Calculated properties

Compound & Space group & Case & Theory & Result & experiment \\
\hline
Ag2InBS4 & I-4 & - & r²SCAN+rVV10 & ρ_calc 4.89 g/cc; decomposition energy (negative if stable) 13 meV per atom; cohesive energy (E_coh) 3.89 eV atom⁻¹ & - \\
RbCuTe2 & P4/nmm & (102) surface & r²SCAN+rVV10 & workfunction 4.31 eV & - \\
Zn3In2Te6 & R3 & - & r²SCAN+rVV10 & calculated band gap Eg 1.19 eV & - \\
VFe6Ge(0001) & R-3m & slab: large & RPBE & RPBE ΔE_ads(*H) -0.36 eV; CH3 adsorption energy (RPBE) 0.80 eV; RPBE-calculated ΔE_ads(H) − ΔE_ads(CH3) -1.16 eV & - \\
AgSn2Se3(20-1) & C2/m & - & r²SCAN+rVV10 & workfunction 4.68 eV & - \\
YCoAl2 & Cmcm & neutral Co vacancy, Co-rich & DFT-r2SCAN & E_f 1.09 eV & - \\
β-yttrium trialuminide(20-25) & - & - & DFT-r2SCAN & workfunction 4.06 eV & - \\
CdIn2SiAs4 & I-42m & - & DFT-HSE06 & calculated minimum direct band gap 0.98 eV & - \\
KBaAg2Po4(107) & I4mm & - & DFT-r2SCAN & surface energy σ 0.30 J/m^2 & - \\
Ca2Nb3O8 & C2/m & (31-1) surface & DFT-r2SCAN & surface energy σ 0.84 J/m^2 & - \\
ordered Hf0.75Zr0.25O2 & P-1 & point defect Mo(Zr) & the study of a defect in HSE06 (with r²SCAN's lattice and size correction) & HSE06 donor charge transition level below the conduction band minimum 2.98 eV; defect acceptor ionization energy EA − EV calculated with HSE06 3.88 eV; HSE06 trap depth of the deepest defect level, relative to the nearest band edge 2.56 eV & - \\
VMnB3 & Cmcm & (131) surface & DFT-r2SCAN & surface energy σ 2.44 J/m^2 & - \\
LiAl12(112) & I4/mmm & - & DFT-r2SCAN & workfunction 4.10 eV & - \\
Li2Ti6O13 (lithium hexatitanate) & C2/m & - & DFT-HSE06 & mean atomic volume 12.3 A^3/atom & volume = 12.32 Å³/atom (diffraction) \\
Zr2GaSb3 & P-4m2 & - & DFT-r2SCAN & surface energy weighted by Wulff facet area fractions 1.01 J/m^2; percentage of total facet area from the dominant form in the equilibrium morphology 24 %; degree of flatness of the equilibrium particle shape 1.31; elongation of the Wulff shape 1; sphericity (Wulff construction) 0.94; 5 nm particle formation energy -0.479 eV atom⁻¹ & - \\
Sr8ZrTi7O24 & I4mm & - & DFT-r2SCAN & ρ_calc 5.12 g/cc; decomposition energy (negative if stable) 12 meV per atom; cohesive energy (E_coh) 6.48 eV atom⁻¹ & - \\